A neutral Se vacancy (site 3 of 7) in Al8Se7S [Cm] (32-atom cell) was studied in PBE+D3(BJ), where its theoretical widest gap in the density of states around EF equals 0.692 eV and its theoretical HOMO-LUMO energy gap ΔEHL equals 0.692 eV.
The neutral point defect V(O) (site 2 of 9) in rhombohedral tricalcium silicate [R3m] (27-atom host supercell) was studied in HSE06, where its theoretical widest gap in the density of states around EF equals 3.510 eV and its theoretical HOMO-LUMO energy gap ΔEHL equals 3.510 eV.
Bi3Te2Se [P3m1] was studied in GLLB-SC, where its theoretical widest gap in the density of states around EF equals 0.365 eV and its theoretical HOMO-LUMO energy gap ΔEHL equals 0.365 eV.
Sc2O2S [P63/mmc] was studied in optB88-vdW, where its theoretical widest gap in the density of states around EF equals 1.981 eV and its theoretical HOMO-LUMO energy gap ΔEHL equals 1.981 eV.
Within PBE0@PBE, aluminum arsenide is found to have a theoretical widest gap in the density of states around EF of 3.113 eV and a theoretical HOMO-LUMO energy gap ΔEHL of 3.113 eV. In the lab, it shows a band gap of 2.15 eV (zincblende, 300 K, indirect, excitonic gap, photoluminescence).
Within HSEsol, K4Br3Cl [Im-3m] is found to have a theoretical widest gap in the density of states around EF of 5.363 eV and a theoretical HOMO-LUMO energy gap ΔEHL of 5.363 eV.
tetragonal ordered AlP0.5As0.5 [P-4m2] was studied in HSE06, where its theoretical widest gap in the density of states around EF equals 2.175 eV and its theoretical HOMO-LUMO energy gap ΔEHL equals 2.175 eV.
Within HSE06@PBE, the neutral point defect P(i) in monoclinic InGaPAs [Cm] (36-atom host supercell) is found to have a theoretical widest gap in the density of states around EF of 0.729 eV, a theoretical HOMO-LUMO energy gap ΔEHL of 0.729 eV, a cell spin magnetic moment of 1 μ_B and a largest local spin magnetic moment μ_spin of 0.126 μ_B.
cubic diamond (carbon) was studied in HSE06@PBE, where its theoretical widest gap in the density of states around EF equals 5.348 eV and its theoretical HOMO-LUMO energy gap ΔEHL equals 5.348 eV. Measurements on it find a band gap of 5.4 eV (diamond, 298 K).
Si substituting for Ga in GaBAs2 [P-4m2] (10% Si) was studied in PBE, where its theoretical widest gap in the density of states around EF equals 0.361 eV and its theoretical HOMO-LUMO energy gap ΔEHL equals 0.000 eV.
Within PBE+D3(BJ), the point defect Bi(Sn) (next to 3 S and 3 Se) in monoclinic SnSSe [Cm] (8.33% Bi-doped) is found to have a theoretical widest gap in the density of states around EF of 0.502 eV and a theoretical HOMO-LUMO energy gap ΔEHL of 0.000 eV. When SnSSe (alloy, P-3m1) is measured, the band gap is 1.59 eV (nanostructure, diffuse reflectance).
Within revTPSS, monoclinic ordered Mg0.25Zn0.75S [Pm] is found to have a theoretical widest gap in the density of states around EF of 2.585 eV and a theoretical HOMO-LUMO energy gap ΔEHL of 2.585 eV. In experiments on Mg0.25Zn0.75S (alloy, P63mc), the band gap is 3.95 eV (film, 300 K, optical transmission).
Within HSE06@PBE, orthorhombic germanium selenide [Pnma] (+2% biaxial strain in the (100) plane) is found to have a theoretical widest gap in the density of states around EF of 1.454 eV and a theoretical HOMO-LUMO energy gap ΔEHL of 1.454 eV. Experimentally, unstrained GeSe (Pnma) has a band gap of 1.0 eV (single crystal, optical absorption).
The neutral point defect V(Te) (site 2 of 2) in trigonal W2SSeTe2 [P3m1] (24-atom host supercell) was studied in HSE06@PBE, where its theoretical widest gap in the density of states around EF equals 0.725 eV and its theoretical HOMO-LUMO energy gap ΔEHL equals 0.725 eV.
Within HSE06@PBE, the point defect Al(Si) (site 2 of 2) in triclinic SnGeSi2O8 [P1] (1/4 substitution) is found to have a theoretical widest gap in the density of states around EF of 3.976 eV, a theoretical HOMO-LUMO energy gap ΔEHL of 0.904 eV, a cell spin magnetic moment of 1 μ_B and a largest local spin magnetic moment μ_spin of 0.196 μ_B.
Within vdW-DF2, Al substituting for Zn (site 2 of 3) in 6H-ZnS [P63mc] (1 in 18) is found to have a theoretical widest gap in the density of states around EF of 2.064 eV and a theoretical HOMO-LUMO energy gap ΔEHL of 0.000 eV. In the lab, undoped ZnS (6H, P63mc) shows a band gap of 3.84 eV.